Q: What does DFT-r2SCAN give for α-SnS (-0.75% axial strain in the [010] direction)?
A: The V/N is 25.6 Å3/atom.
Experiment gives unstrained SnS (Pnma) a volume of 24.31 Å³/atom (diffraction).